Computed values

crystal & space group & case & method & remark & result & measured \\
\hline
Pt$_4$CoCu$_5$ & C2/m, monoclinic & - & BEEF-vdW & - & DOS near E$_F$ (about ±0.2 eV) 0.740 states/eV per atom; spin polarization P close to the Fermi level -42.44 %; maximum spin magnetic moment on a single atom 1.986 μB & - \\
Ti$_3$Ni$_2$Al & P4/mmm, tetragonal & - & vdW-DF-cx & - & DOS near E$_F$ (about ±0.2 eV) 1.108 states/eV per atom & - \\
W$_2$CoAl$_3$ & R$\bar{3}$m, rhombohedral & (0001) plane strained biaxially by -1.5% & LDA & - & DOS near E$_F$ (about ±0.2 eV) 0.305 states/eV per atom & - \\
SnTaMoS$_6$ & P3m1, trigonal & at 4.5 GPa & M06-SX & - & DOS near E$_F$ (about ±0.2 eV) 0.172 states/eV per atom & - \\
Ni$_3$AuIn$_2$ & P6/mmm, hexagonal & - & PBEsol & - & DOS near E$_F$ (about ±0.2 eV) 0.805 states/eV per atom; VRH shear modulus G 46.69 GPa; Hill Young's modulus E$_H$ 125.0 GPa; elastic constant C$_{11}$ 207.3 GPa; elastic constant C$_{12}$ 125.8 GPa; elastic constant C$_{13}$ 68.90 GPa & - \\
Ti$_2$Cr & I4/mmm, tetragonal & +3% equibiaxial strain in (001), other strain components zero & LDA (VWN) & - & DOS near E$_F$ (about ±0.2 eV) 1.846 states/eV per atom; average electron speed at the Fermi level 2.220 10⁵ m/s & - \\
Pt$_5$Ag & P4/mmm, tetragonal & (100) plane strained biaxially by +0.8% & LDA & - & DOS near E$_F$ (about ±0.2 eV) 1.397 states/eV per atom; energy relative to the unstrained structure 2.257 meV/atom; mean in-plane stress σ$_∥$ (positive = tensile) 2.993 GPa & - \\
A15 Cr3Pt & Pm-3n & +1.5% biaxial strain in the (111) plane & PBEsol & - & DOS near E$_F$ (about ±0.2 eV) 1.451 states/eV per atom; energy relative to the unstrained structure 4.772 meV/atom; mean in-plane stress σ$_∥$ (positive = tensile) 4.254 GPa & - \\
Sr$_2$Pt$_3$AuPb$_4$ & P$\bar{4}$m2, tetragonal & - & PBEsol & - & DOS near E$_F$ (about ±0.2 eV) 0.489 states/eV per atom & - \\
VFe2Al & Fm-3m & +1% biaxial strain in the (001) plane & LDA & - & DOS near E$_F$ (about ±0.2 eV) 0.122 states/eV per atom; energy relative to the unstrained structure 3.516 meV/atom; mean in-plane stress σ$_∥$ (positive = tensile) 5.101 GPa & - \\
L12 HfPt$_3$ & - & - & PBEsol & - & DOS near E$_F$ (about ±0.2 eV) 0.064 states/eV per atom; VRH shear modulus G 126.9 GPa; Hill Young's modulus E$_H$ 327.8 GPa; elastic constant C$_{11}$ 398.8 GPa; elastic constant C$_{12}$ 194.1 GPa; elastic constant C$_{44}$ 146.5 GPa & - \\
Ge$_9$Sn & I$\bar{4}$, tetragonal & (001) plane strained biaxially by -0.8% & PBEsol+SOC & - & DOS near E$_F$ (about ±0.2 eV) 0.016 states/eV per atom & - \\
nickel monoaluminide (NiAl) & R$\bar{3}$m, rhombohedral & - & optB88-vdW & - & DOS near E$_F$ (about ±0.2 eV) 0.391 states/eV per atom; average electron speed at the Fermi level 6.446 10⁵ m/s & - \\
HgCu$_4$S$_5$ & I$\bar{4}$, tetragonal & - & r2SCAN & - & DOS near E$_F$ (about ±0.2 eV) 0.718 states/eV per atom & - \\
IrPt & I4$_1$/amd, tetragonal & - & r2SCAN-L & - & DOS near E$_F$ (about ±0.2 eV) 1.249 states/eV per atom; average electron speed at the Fermi level 4.165 10⁵ m/s & - \\
Au$_8$In & I4/mmm, tetragonal & - & PBEsol & doubtful & DOS near E$_F$ (about ±0.2 eV) 0.326 states/eV per atom & - \\
C40 titanium disilicide & - & - & LDA & - & DOS near E$_F$ (about ±0.2 eV) 0.397 states/eV per atom & - \\
Ru$_2$CuAl & P4/mmm, tetragonal & - & LDA & - & DOS near E$_F$ (about ±0.2 eV) 0.793 states/eV per atom; VRH shear modulus G 118.8 GPa; Hill Young's modulus E$_H$ 307.8 GPa; elastic constant C$_{11}$ 460.1 GPa; elastic constant C$_{12}$ 84.52 GPa; elastic constant C$_{13}$ 210.4 GPa & - \\
MgNi$_4$Ga$_3$ & R$\bar{3}$m, rhombohedral & at 8 GPa & optPBE-vdW & - & DOS near E$_F$ (about ±0.2 eV) 0.429 states/eV per atom & - \\
TaCu4Al3 & P4/mmm & - & rSCAN & - & DOS near E$_F$ (about ±0.2 eV) 0.224 states/eV per atom & - \\
Mn$_3$Pt & Pm$\bar{3}$n, cubic & 120° spin configuration & PBEsol & - & DOS near E$_F$ (about ±0.2 eV) 1.544 states/eV per atom; maximum spin magnetic moment on a single atom 1.636 μB; energy difference ΔE with respect to the FM-initialised solution -35.21 meV per Mn atom & Mn3Pt (Pm-3m): ordered moment = 3 μB (for Mn, give or take 0.3, at 77 K, by neutron diffraction, on a powder) \\
Sr$_2$Zn$_3$Al$_5$ & P$\bar{4}$m2, tetragonal & - & r2SCAN & doubtful & DOS near E$_F$ (about ±0.2 eV) 0.324 states/eV per atom & - \\
Hf$_4$AlC$_2$As & P$\bar{6}$m2, hexagonal & - & rMGGAC & - & DOS near E$_F$ (about ±0.2 eV) 0.375 states/eV per atom & - \\
YHgPb & P6$_3$mc, hexagonal & - & r2SCAN & - & DOS near E$_F$ (about ±0.2 eV) 0.362 states/eV per atom & - \\
NiPt & Pmma, orthorhombic & at 9 GPa & PBEsol & - & DOS near E$_F$ (about ±0.2 eV) 1.612 states/eV per atom; average electron speed at the Fermi level 2.391 10⁵ m/s; spin polarization P close to the Fermi level -44.13 %; maximum spin magnetic moment on a single atom 0.630 μB & Ni0.5Pt0.5 (alloy, Fm-3m) at ambient pressure: ordered moment = 0.28 μB (for Ni, magnetic diffuse neutron scattering) \\
Sr2Cu2HgO2Se2 & I4/mmm & - & LDA & - & DOS near E$_F$ (about ±0.2 eV) 0.049 states/eV per atom & - \\
PtPd$_2$Al & Fmmm, orthorhombic & +2% strain along [100], no Poisson relaxation & r2SCAN & - & DOS near E$_F$ (about ±0.2 eV) 0.536 states/eV per atom; energy relative to the unstrained structure 3.728 meV/atom; σ (uniaxial, tension positive) 3.963 GPa & - \\
Ca$_2$IrRhZn$_4$ & Amm2, orthorhombic & - & vdW-DF3-opt2 & - & DOS near E$_F$ (about ±0.2 eV) 0.417 states/eV per atom & - \\
RuAl$_3$ & P6$_3$/mmc, hexagonal & (11$\bar{2}$0) plane strained biaxially by -2% & r2SCAN+rVV10 & - & DOS near E$_F$ (about ±0.2 eV) 0.259 states/eV per atom & - \\
A15 triniobium aluminide & Pm$\bar{3}$n, cubic & -1.5% strain along [001], no Poisson relaxation & r2SCAN+SOC & - & DOS near E$_F$ (about ±0.2 eV) 1.379 states/eV per atom; energy relative to the unstrained structure 2.044 meV/atom; σ (uniaxial, tension positive) -3.390 GPa & - \\
Ge5Si4C & Imm2 & +0.5% biaxial strain in the (001) plane & BEEF-vdW & - & DOS near E$_F$ (about ±0.2 eV) 0.073 states/eV per atom & - \\
ScIrCoSn & F-43m & - & HSE06 & - & DOS near E$_F$ (about ±0.2 eV) 0.277 states/eV per atom; spin polarization P close to the Fermi level 49.58 %; maximum spin magnetic moment on a single atom 1.653 μB & - \\